According to PBE, Rh in Fm-3m has a volume of 14 Å3/atom. When Rh (Fm-3m) is measured, the volume is 13.75 Å³/atom (diffraction).